DFT results

r2SCAN+rVV10 predicts that a (011)-oriented surface of Zn2NI (#62) has an electron affinity χ from a semilocal functional of 4.33 eV and a VBM depth below vacuum (semi-local functional) of 6.67 eV.
r²SCAN predicts that Cu3Sn (#63) has a net spin moment of 0.00 μ_B/atom.
r²SCAN predicts that the (001) surface of LiTa3O8 (P21/c) has an adsorption energy for NH3 bound to a cationic metal or metalloid centre of -1.43 eV.
r2SCAN+rVV10 predicts that a (101)-oriented surface of LaPt2Si2 (#129) has a specific surface energy of 1.66 J/m^2.
r²SCAN gives CsCdInF6 (Imma) a density ρ of 4.53 g/cm3, a signed distance to the hull of all other phases (positive above) of 26 meV/atom and a cohesive energy of 3.82 eV atom⁻¹.
r2SCAN+rVV10 gives Sc3GeSe2 (#71) a G of 59 GPa and an E of 144 GPa.
r2SCAN+rVV10 gives the (11-20) surface of Sb2AsTe (R-3m) a WF of 4.36 eV.
HSE06 gives KSbS2 (#15) a calculated energy gap of 2.30 eV. As measured, it has a band gap of 1.67 eV (polycrystal, 300 K, database entry flagged as not calculated).
HSE06 gives Fe2Ga2Se5 (#12) a calculated smallest direct band-gap energy E_g,dir of 1.33 eV.
r2SCAN for the defects, against the other code's G0W0 band edges predicts that BGO (BGO) has a p-type pinning energy E_pin(p) − E_VBM(G₀W₀) of 1.65 eV and an n-type doping limit below the G0W0 CBM of 1.36 eV.
r2SCAN+U gives KCuF4 (#140) an elongation of the equilibrium morphology of 1.334, a flatness of the Wulff construction of 1, a fraction of the Wulff shape covered by the predominant {hkl} family of 41 %, a weighted surface energy of the Wulff shape of 0.26 J/m^2, an E_f of a 5 nm nanoparticle of -2.071 eV atom⁻¹ and an equilibrium crystal shape (ECS) sphericity Ψ of 0.92.
HSE06 gives cadmium polonide (#216) a V/N of 38.5 Å³ per atom. Measurements on it find a volume of 37.01 Å³/atom (diffraction).
the study of adsorption in HSE06+D4 (starting from r2SCAN's structures) predicts that a (10-11)-oriented surface of NiAs-type RhBi (#194) has a ΔE_ads of H (HSE06-D4) of -0.28 eV, a HSE06-D4 adsorption energy of CO of -1.84 eV and a HSE06-D4 adsorption energy of H relative to that of CO of 1.56 eV.
the study of doping limits (r2SCAN+rVV10, against HSE06's band edges) gives MgAl2SiN4 (Pmn21) a p-type pinning energy relative to the VBM of 1.75 eV, an n-type Fermi-level limit below E_C of 1.20 eV and a larger of the doping-limit offsets E_C − E_lim(n) and E_lim(p) − E_V of 1.75 eV.
r²SCAN predicts that MgHf3N (#63) has an incompressibility of 123 GPa.
r²SCAN gives FeZr32Te31 (#8) an enthalpy of formation of -0.95 eV atom⁻¹.
r²SCAN gives La23TaAl72 (P-6m2) (no spin) an enthalpy of formation of -0.45 eV atom⁻¹.
HSE06 gives BiMn2O6 (#162) a max. atomic moment of 2.55 μB and a J_s of 0.00 T.
r²SCAN predicts that the (110) surface of LiB6 (Pm-3m) has a WF of 4.85 eV.
r²SCAN predicts that Ti8C7 (#225) has a density ρ of 4.80 g/cm3, a signed distance to the hull of all other phases (positive above) of 29 meV/atom, a cohesive energy of 7.01 eV atom⁻¹ and a total density of states (TDOS) at E_F of 0.11 per eV per atom.
r²SCAN gives Ti24CN15 (#146) (spin-paired calculation) a calculated energy gap of 0.00 eV.
r²SCAN predicts that D022 niobium trialuminide has a net spin moment of 0.00 μ_B/atom.
HSE06 predicts that arsenopyrite-type RhP2 (P21/c) has a calculated smallest direct band-gap energy E_g,dir of 1.15 eV and a bandgap calculated with spin–orbit coupling (SOC) of 0.82 eV. In the lab, RhP2 (P21/c) shows an optical gap of 1.0 eV (powder, 298 K, approximate, diffuse reflectance).
band alignment in G0W0 (on r2SCAN's bands) predicts that a (110)-oriented surface of In2GeSe (#122) has a G₀W₀ ionisation potential (IP) of 5.53 eV, an electron affinity from one-shot GW of 5.13 eV, a CBM energy above the H⁺/H₂ redox level at pH 7 (G₀W₀) of -1.10 eV, an OER overpotential χ(O₂) supplied by the G₀W₀ valence band edge at pH 7 of 0.27 eV and a lower of the G0W0 driving forces for HER and OER on the most stable facet at pH 7 of -1.10 eV.
r²SCAN gives Mn31MoN32 (#139) a max. atomic moment of 3.41 μB, a J_s of 0.04 T, a magnitude of the spin polarisation of the Fermi-level density of states of 2 % and a magnetic energy difference ΔE = E_other − E_FM (lowest-energy other order) of -100 meV per magnetic atom.
r²SCAN gives RuNbO4 (C2/m) (no spin) a density ρ of 6.43 g/cm3, a cohesive energy of 6.04 eV atom⁻¹ and a total density of states (TDOS) at E_F of 0.514 per eV per atom.
PBEsol predicts that Cu2ZrSn (#194) has a V/N of 16.5 Å³ per atom.
PBEsol gives a (01-12)-oriented surface of molybdenum triboride (#166) a specific surface energy of 2.97 J/m^2.
r²SCAN predicts that a (0001)-oriented surface of ilmenite-type calcium tin oxide has an electron affinity χ from a semilocal functional of 0.61 eV and a VBM depth below vacuum (semi-local functional) of 4.46 eV. In experiments on CaSnO3 (Pnma), the ionisation energy is 8.305 eV (film, 12 nm, in situ UPS).
r²SCAN gives Sm2Co15Ga2 (#166) (remark: 4f moments left out) a net spin moment of 1.25 μ_B/atom.
HSE06 predicts that Mg(ClO4)2·2H2O (#12) has a calculated smallest direct band-gap energy E_g,dir of 7.86 eV.
r²SCAN gives a (001)-oriented surface of Mg7Au2In (#139) a specific surface energy of 0.84 J/m^2.